Simulation summary

[r2SCAN meta-GGA] orthorhombic Ir3Ba4O10 in Cmce: volume per atom = 14.9 A^3/atom [experimental value: volume 14.98 Å³/atom (diffraction)]